At the optB88-vdW level, a Bi-for-Sn substitution (BiSn) in Mg$_2$SnZnO$_4$ (No. 6) (1 in 4) shows a calculated maximum gap around the Fermi energy of 1.181 eV and a calculated energy of the lowest unoccupied state relative to the highest occupied state of 0.000 eV. At the DFT-HSE06 level, NaLiMgZrSe$_4$ (No. 10) shows a calculated E$_{gap}$ of 1.34 eV. At the AM05 level, Hf$_3$InN (No. 63) shows an electronic DOS in a window of about ±0.4 eV centered on the Fermi energy of 0.509 states/eV per atom. According to r²SCAN+D3(BJ), Ba2LaRuO6 (#2) (remark: not the ground state) has a maximum site-projected spin moment of 1.820 μ_B. Experimentally, it has an ordered moment of 1.96 μB (powder, for Ru, neutron diffraction). At the N12 level, a Cu-for-Rh substitution (CuRh) in NbRh (No. 123) (1 in 16) (remark: doubtful: it includes the strain energy of another functional's geometry) shows a substitution energy of 1.01 eV. According to DFT-r2SCAN, an In-for-Ga substitution (InGa) in YCoGa (No. 157) (1 in 9) (remark: doubtful: the cells may differ in a second way, such as a distortion that only some of them made, so their differences needn't come from the stated change) has an electronic DOS in a window of about ±0.4 eV centered on the Fermi energy of 0.787 states/eV per atom. According to PET-OMAD-S (machine-learned potential), Pb3Sn3S2Se4 (P-3m1) has a minimum optical phonon frequency ω$_{min}$ at the Γ point (imaginary modes negative) of 28.65 cm-1. According to DFT-r2SCAN, a Sb-for-Si substitution (SbSi) in Ta$_4$SiSe$_8$ (No. 216) (1 in 4) has a lattice parameter along the a axis of 10.47 angstrom, a mean dopant–neighbour distance over the 4 closest atoms of 2.739 angstrom and a relative change in volume per atom of 1.917 %. At the DFT-PBEsol level, Sr$_2$HgPd$_4$Sb$_3$ (No. 115) shows an atomic volume of 22.7 Å3/atom. At the DFT-r2SCAN level, a N-for-C substitution (NC) (site 6 of 7) in Ti$_2$Si$_5$C$_7$ (No. 160) (3.57% N) shows a calculated maximum gap around the Fermi energy of 1.216 eV and a calculated energy of the lowest unoccupied state relative to the highest occupied state of 0.000 eV. At the r²SCAN+rVV10 level, a neutral V-on-Ni antisite (next to 12 Ni) in VNi7 (Fm-3m) (32-atom cell) shows an electronic DOS in a window of about ±0.4 eV centered on the Fermi energy of 1.042 states/eV per atom, a spin polarization near the Fermi level of -36.72 %, a total spin magnetic moment of the cell of 4.47 μ_B and a maximum site-projected spin moment of 0.815 μ_B. According to optPBE-vdW, CaCuSn (P31m) has an electronic DOS in a window of about ±0.4 eV centered on the Fermi energy of 0.474 states/eV per atom.